Task: estimate the DFT (r2SCAN) result for thorutite (ThTi₂O₆) (window: 120 400).
Answer: Raman shift of the strongest line from 120 to 400 cm⁻¹ 176 cm⁻¹, scattering efficiency S of the strongest band at Raman shifts from 120 to 400 cm⁻¹ 478.5 10⁻⁹ per cm and steradian, total Raman scattering efficiency in the 120–400 cm⁻¹ range (excluding LO modes) 1135.3 10⁻⁹ per cm and steradian, integrated intensity of the strongest Raman peak between 120 and 400 cm⁻¹ relative to the total above 50 cm⁻¹ (LO modes excluded) 13 % and ω_max(Γ) without LO-TO splitting 763 cm⁻¹
Experiment gives it a highest zone-centre phonon of 765 cm⁻¹ (brannerite (monoclinic), ceramic, Raman spectroscopy).

Q: What does DFT (r2SCAN) give for MgAs2O4 (P42/mbc) (window: 120 400)?
A: The Raman shift of the strongest line from 120 to 400 cm⁻¹ is 349 cm⁻¹, the scattering efficiency S of the strongest band at Raman shifts from 120 to 400 cm⁻¹ is 152.5 10⁻⁹ per cm and steradian, the total Raman scattering efficiency in the 120–400 cm⁻¹ range (excluding LO modes) is 383.9 10⁻⁹ per cm and steradian, the integrated intensity of the strongest Raman peak between 120 and 400 cm⁻¹ relative to the whole spectrum is 22 % and the ω_max(Γ) without LO-TO splitting is 854 cm⁻¹.

Task: estimate the DFT (r2SCAN) result for CsRb3Ta4O12 (R3m) (remark: with a line 85% as strong at 238 cm⁻¹).
Answer: Raman shift of the strongest line from 120 to 400 cm⁻¹ 270 cm⁻¹

Task: estimate the DFT (r2SCAN) result for BaCdTi2O6 (R-3) (window: 120 400).
Answer: Raman shift of the strongest line from 120 to 400 cm⁻¹ 334 cm⁻¹, scattering efficiency S of the strongest band at Raman shifts from 120 to 400 cm⁻¹ 333.3 10⁻⁹ per cm and steradian, total Raman scattering efficiency in the 120–400 cm⁻¹ range (excluding LO modes) 1030.9 10⁻⁹ per cm and steradian, integrated intensity of the strongest Raman peak between 120 and 400 cm⁻¹ relative to the total above 50 cm⁻¹ (LO modes excluded) 21 % and ω_max(Γ) without LO-TO splitting 756 cm⁻¹